| Formula | Space group | Case | Theory | Remark | Result | expt. |
|---|---|---|---|---|---|---|
| intermetallic HfSc3Ta4Ga4 | I4mm | -3% uniaxial strain parallel to [100] | DFT (r2SCAN) | - | lattice constant c 15.02 Å; density 9.702 g/cm³; mean distance to the nearest neighbour 2.731 Å; shortest distance from Sc to its first shell of neighbours 2.753 Å; longest distance from Sc to its first shell of neighbours 2.900 Å; mean transverse strain 0.461 % | - |
| AuGeAs2 | C2/m | +3% (100) biaxial strain, out-of-plane dimension fixed | DFT (r2SCAN) | - | lowest optical phonon at the zone centre (negative if imaginary) 23.26 cm⁻¹ | - |
| intermetallic ScCd2 | P6/mmm | in the ScZn2 lattice | DFT (PBEsol) | - | mean distance to the nearest neighbour 2.629 Å; mean distance from the Cd site to its 3 nearest neighbours 2.477 Å | - |
| CaRhNiGe2 | I-4m2 | on the lattice of CaRhNiSi2 | hybrid DFT (HSE06) | - | lowest optical phonon at the zone centre (negative if imaginary) 143.2 cm⁻¹ | - |
| Sn3TeSe8 | R-3m | strained +1.5% in shear between [11-20] and [0001] | r²SCAN+D3(BJ)-ATM | doubtful: so small a gap may close between the k-points | calculated band gap 0.04 eV | - |
| ScMn2Si2 (scandium manganese silicide) | I4/mmm | - | DFT (r2SCAN) | doubtful | shear modulus (Hill average) 78.66 GPa; Young's modulus (Hill average) 196.4 GPa; elastic constant C11 196.8 GPa; elastic constant C12 116.7 GPa; elastic constant C13 75.67 GPa; elastic constant C33 240.2 GPa | - |
| CdZn5S4Se2 | P3m1 | - | Stillinger-Weber (force field) | without LO-TO splitting | highest zone-center phonon 458 cm⁻¹ | - |
| aluminum phosphide | P4_2/mnm | - | DFT (r2SCAN) | - | elastic Debye temperature 478.4 K | AlP (F-43m): Debye temperature = 687 K (300 K) |
| AlGa5Te6 (aluminum gallium telluride) | Cm | - | r²SCAN+rVV10 | doubtful: it includes the strain energy of another functional's geometry | energy of mixing from GaTe and AlTe in the C2/m structure -3.510 meV/atom | - |
| CsOsF6 | R-3m | +2.4% shear strain between [1-100] and [11-20] | hybrid DFT (HSE06) | - | magnetic moment 0.38 μB per atom | - |
| InNbO4 | F-43m | on the lattice of YNbO4 | DFT (PBEsol) | without LO-TO splitting | highest zone-center phonon 874 cm⁻¹ | unstrained InNbO4 (P2/c): highest zone-centre phonon = 817 cm⁻¹ (powder, Raman spectroscopy) |
| Au2NiGa | P4/mmm | - | DFT (PBEsol) | - | density 14.74 g/cm³; mean distance to the nearest neighbour 2.710 Å; lattice constant a 4.028 Å; lattice constant c 3.627 Å; mean distance from the Au site to its 8 nearest neighbours 2.710 Å | - |
| intermetallic TaPd | P4/nmm | -0.8% uniaxial strain parallel to [100] | EAM (force field) | - | volume 17.1 Å³ per atom | - |
| intermetallic HfAuAl | F-43m | +1% (001) biaxial strain, out-of-plane dimension fixed | DFT-LDA | - | energy relative to the unstrained cell 3.824 meV/atom; mean in-plane stress, positive in tension 3.082 GPa | - |
| Cu2Ga2Se3S | C2 | at 4 GPa | hybrid DFT (HSE06) | - | calculated band gap 1.79 eV | CuGaS0.5Se1.5 (alloy, I-42d) at ambient pressure: band gap = 1.87 eV (experimental value quoted from Samanta) |
| BaPdTe (barium palladium telluride) | F-43m | - | hybrid DFT (HSE06) | - | volume 30.2 Å³ per atom | - |